cesium manganese nickel fluoride Cs4MnNi3F12 (space group R-3m) / DFT-PBEsol / max. atomic spin moment ms: 4.473 μB
rock salt GeS (space group Fm-3m) / DFT-PBEsol / arithmetic mean of the Voigt and Reuss shear moduli: 54.27 GPa / Hill Young's modulus EH: 130.6 GPa / C11: 202.7 GPa / C12: 8.77 GPa / C44: 36.03 GPa / Poisson's ratio (Hill): 0.203
MnPS3 (space group C2/m), uniaxial [010] strain of -0.75% / rev-vdW-DF2 (remark: doubtful) / harmonic mean of the directional hole effective masses: 1.036 m₀
HfS2Se4Sn2 (space group P3m1) / rev-vdW-DF2 / volume: 24.7 Å³ per atom
Cr2HF (space group P-4m2), at 6 GPa / DFT-PBE (remark: not the ground state) / unit-cell edge length a: 2.669 angstrom / cell length c: 5.326 angstrom / density: 5.428 g/cm3 / average nearest-neighbour interatomic distance: 1.784 angstrom
Li2Y (space group Fd-3m) / DFT-PBE / B0: 26 GPa
calcium cadmium chloride CaCdCl4, 2D slab, uniaxially strained in-plane by +3%, normal to a shortest lattice vector / DFT-PBE / ionization potential: 8.02 eV
copper oxide Cu2O (space group Pn-3m), uniaxial [110] strain of +2% / DFT-PBEsol / volume: 12.8 Å³ per atom [measured: unstrained Cu2O (Pn-3m): volume 12.97 Å³/atom (diffraction)]
CaCdSn intermetallic (space group P-62m) / PET-OMat-S (machine-learned potential) / formation energy: -0.50 eV per atom
cadmium cobalt molybdenum oxide Cd4Co6MoO16 (space group Fmm2) / PBE+U / unit-cell edge length a: 13.52 angstrom / b: 13.59 angstrom / cell length c: 9.616 angstrom
tantalum niobium carbide Ta2Nb4C3 (space group P-3m1), uniaxial [1-100] strain of -0.75% / rev-vdW-DF2 (remark: doubtful) / density of states N(E) averaged over approximately EF ± 0.2 eV: 0.358 states/eV per atom
NSiTi (space group Pmn2_1) / DFT (LDA) / density of states N(E) averaged over approximately EF ± 0.2 eV: 0.911 states/eV per atom / spin polarization ratio near the Fermi energy: -4.97 % / max. atomic spin moment ms: 0.185 μB
zirconium titanium nitride ZrTi4N5 (space group Immm), external pressure of 6 GPa / PET-MAD-S 1.6 (machine-learned potential) / volume: 9.9 Å³ per atom
tungsten molybdenum oxide WMoO5 (space group C2/m), ordered, space group C2/m, 86% unlike pairs / DFT-HSE06 / max. atomic spin moment ms: 1.081 μB
GdNiO3 (space group Pnma) / PBE+U / volume: 11.3 Å³ per atom
Ta2Al3C4 (space group P63/mmc), +1% uniaxial strain along [1-100] / DFT-r2SCAN / strain averaged over the two transverse directions: -0.257 %
C2MoSi (space group P6_3mc), ordered, space group P3m1, 50% unlike pairs / revPBE (remark: doubtful: it includes the strain energy of another functional's geometry) / energy relative to the P3m1 ordering with 25% unlike pairs: 120.9 meV per atom
rhombohedral CuO2Sc, +2.25% shear, axes [11-20] and [1-100] / PBEsol+D3(BJ)-ATM / calculated energy gap: 2.10 eV [measured: unstrained CuO2Sc (3-layer polytype, R-3m): optical gap 3.88 eV (powder, UV-vis absorption spectra)]
In4Al4P4Sb3As (space group R3m), -1% biaxial strain in the (0001) plane / DFT-r2SCAN / strain energy Es: 2.344 meV per atom / direction-averaged in-plane stress σip (positive for tension): -1.434 GPa
CuPt-ordered In2PAs (space group R3m), -1% uniaxial strain along [0001] / PBE0 / calculated energy gap: 1.26 eV
Ge2Si5C5 (space group Cm) / revPBE+D3(BJ) / density of states N(E) averaged over approximately EF ± 0.4 eV: 0.282 states/eV per atom
manganese sulfide MnS (space group P6_3/mmc) / DFT-PBEsol (remark: not the ground state) / volume: 12.4 Å³ per atom [measured: MnS (F-43m): volume 21.95 Å³/atom (diffraction)]
potassium niobium selenide KNbSe3 (space group R3m) / DFT-r2SCAN / calculated Eg^dir: 0.847 eV
lanthanum titanium oxide La2Ti2O7 (space group Cmc2_1) / DFT-r2SCAN / volume: 12.7 Å³ per atom [measured: La2Ti2O7 (P21): volume 12.65 Å³/atom (diffraction)]